[r2SCAN meta-GGA] SrAu6Al (R-3m): bulk modulus = 92 GPa
[r2SCAN meta-GGA] ZnFeY4 (C2/c): bulk modulus = 47 GPa
[r2SCAN meta-GGA] Ni4CaSrSi2 (P-6m2): bulk modulus = 88 GPa
[r²SCAN+U+rVV10] pyrochroite Mn(OH)2 (P-3m1): bulk modulus = 58 GPa [experiment: bulk modulus 37 GPa (CdI2-type layered hydroxide, high-pressure powder XRD)]
[r2SCAN meta-GGA] CaIr2In7 (I4/mmm): bulk modulus = 77 GPa
[r2SCAN meta-GGA] Zn3MgS4 (I-42m): bulk modulus = 73 GPa
[r2SCAN meta-GGA] PtAgAu (C2/m): bulk modulus = 166 GPa
[r2SCAN meta-GGA] Zn2IrCa2 (C2/m): bulk modulus = 50 GPa
[r2SCAN meta-GGA] NiLaP (I4_1md): bulk modulus = 112 GPa
[r2SCAN meta-GGA] InYLa2O6 (P2_1/c): bulk modulus = 151 GPa
[r2SCAN meta-GGA] Sn3Ca5 (I4/mcm): bulk modulus = 35 GPa
[r²SCAN+U] CrAlFeO4 (C2/c): bulk modulus = 198 GPa
[r2SCAN meta-GGA] RhNi2MgC (P4/mmm): bulk modulus = 194 GPa
[r2SCAN meta-GGA] Al2ZnZr3 (P4/mmm): bulk modulus = 108 GPa
[r2SCAN meta-GGA] Co5MnTi4 (P4/mmm): bulk modulus = 161 GPa
[r2SCAN meta-GGA] MoNb2TaTi (P2_1/m): bulk modulus = 184 GPa